When CaMoO4 (I41/a) is measured, the band gap is 3.87 eV (powder, optical band gap).
Q: What does GW (G0W0 from HSE06) give for powellite (calcium molybdenum oxide)?
A: The calculated bandgap is 5.9 eV.

In experiments on S (rhombic α, Fddd), the density is 2.07 g/cm³ (293 K).
Task: estimate the HSE06+D3 result for elemental sulfur [Cmme, orthorhombic].
Answer: length of lattice vector a 3.850 angstrom, length of lattice vector b 10.15 angstrom, lattice parameter c 5.373 angstrom, theoretical density 2.029 g/cm3, avg. NN distance r<sub>NN</sub> 1.861 angstrom and minimum first-shell distance around S 1.861 angstrom

Task: estimate the DD-r2SCANH result for Cl<sub>5</sub>FFr<sub>2</sub>GaNa [I4mm, tetragonal] (sheared by +5.4% between the [110] and [001] axes).
Answer: calculated bandgap 6.4 eV

Task: estimate the SevenNet-0 (machine-learned potential) result for the Sr-Al-Pt-Pb compound SrAl<sub>2</sub>PtPb [Fmm2, orthorhombic].
Answer: average volume per atom 24 Å3/atom

Q: What does hybrid DFT (HSE06) give for Al<sub>2</sub>BGa<sub>2</sub>N<sub>5</sub> [Imm2, orthorhombic]?
A: The lowest zone-centre optic mode frequency (negative when imaginary) is 127.2 cm⁻¹.

Q: What does DFT (LDA) give for Al<sub>3</sub>Si<sub>2</sub> [R-3m, rhombohedral] (at the lattice parameters of Ga<sub>2</sub>Al<sub>3</sub>)?
A: The mean density of states in a window of roughly ±0.2 eV centred on E<sub>F</sub> is 0.410 states/eV per atom.

Task: estimate the PBEsol+DMFT result for δ1-molybdenum mononitride.
Answer: maximum dynamically screened moment of a d shell in the paramagnetic state 0.056 μ_B, max. d-shell μ<sub>inst</sub> 1.699 μ_B and QP mass enhancement 1.111

Q: What does DFT (r2SCAN) give for the Ti-W-Al compound TiWAl [Cmcm, orthorhombic]?
A: The mean density of states in a window of roughly ±0.2 eV centred on E<sub>F</sub> is 0.638 states/eV per atom, the direction-averaged Drude plasma frequency is 4.226 eV and the ⟨ρλ⟩ (orientational average) is 12.67 10⁻¹⁶ Ω m².

Q: What does hybrid DFT (HSE06) give for FSiSr [R-3m, rhombohedral]?
A: The calculated bandgap is 0.9 eV.

Task: estimate the r2SCAN+rVV10 result for ZnPb<sub>3</sub>O<sub>4</sub> (zinc lead oxide) [Pmm2, orthorhombic] (at the lattice parameters of ZnSn<sub>3</sub>O<sub>4</sub>).
Answer: avg. NN distance r<sub>NN</sub> 2.107 angstrom and ⟨d⟩ from the Pb site to its 4 NNs 2.277 angstrom

Task: estimate the DFT (PBEsol) result for L12 FePd<sub>3</sub> [Pm-3m, cubic].
Answer: average volume per atom 14 Å3/atom

Task: estimate the MACE-MPA-0 (machine-learned potential) result for C<sub>2</sub>Si<sub>2</sub>TaV<sub>3</sub> [P3m1, trigonal].
Answer: bulk modulus B 204 GPa